GGA-PBEsol predicts that Hf₅Nb₃C₈ in P4mm has a density of 11.17 g/cm³, a mean distance to the nearest neighbour of 2.244 Å, a lattice constant a of 3.219 Å and a lattice constant c of 18.17 Å.

GGA-PBE predicts that niobium arsenide (NbAs) in I4₁md has a density of 7.858 g/cm³, a mean distance to the nearest neighbour of 2.633 Å, a lattice constant a of 3.471 Å, a lattice constant c of 11.78 Å and a mean distance from the As site to its 6 nearest neighbours of 2.635 Å. Measurements on NbAs (I41md) find a density of 7.93 g/cm³ (tetragonal) and a = 3.453, c = 11.672 Å.

r²SCAN predicts that rocksalt indium(III) phosphide has a density of 5.842 g/cm³, a mean distance to the nearest neighbour of 2.747 Å, a lattice constant a of 5.493 Å and a mean distance from the P site to its 6 nearest neighbours of 2.747 Å. When InP (F-43m) is measured, the density is 4.81 g/cm³.

GGA-PBE predicts that Ba₂SrSn₃O₉ in P-3m1 has a density of 6.615 g/cm³, a mean distance to the nearest neighbour of 2.249 Å, a lattice constant a of 5.890 Å, a lattice constant c of 7.206 Å and a mean distance from the Sn site to its 6 nearest neighbours of 2.082 Å.

GGA-PBEsol gives Fe₂CoMnB₄ in Pm a density of 7.172 g/cm³, a mean distance to the nearest neighbour of 1.954 Å, a lattice constant a of 3.960 Å, a lattice constant b of 2.974 Å, a lattice constant c of 5.285 Å and a β of the conventional cell of 90.59 °.

GGA-PBEsol gives Ta₃NiSi₄ in Pm a density of 10.30 g/cm³, a mean distance to the nearest neighbour of 2.400 Å, a lattice constant a of 4.892 Å, a lattice constant b of 3.741 Å, a lattice constant c of 6.388 Å and a β of the conventional cell of 100.2 °.

GGA-PBE predicts that Rh₅CoAl₆ in Cmmm has a density of 7.689 g/cm³, a mean distance to the nearest neighbour of 2.556 Å, a lattice constant a of 4.214 Å, a lattice constant b of 12.65 Å, a lattice constant c of 5.958 Å and a mean distance from the Rh site to its 8 nearest neighbours of 2.587 Å.

GGA-PBEsol gives Au₂SbCl in R3m a density of 8.977 g/cm³, a mean distance to the nearest neighbour of 2.480 Å, a lattice constant a of 3.830 Å, a lattice constant c of 24.08 Å and a mean distance from the Sb site to its 4 nearest neighbours of 2.611 Å.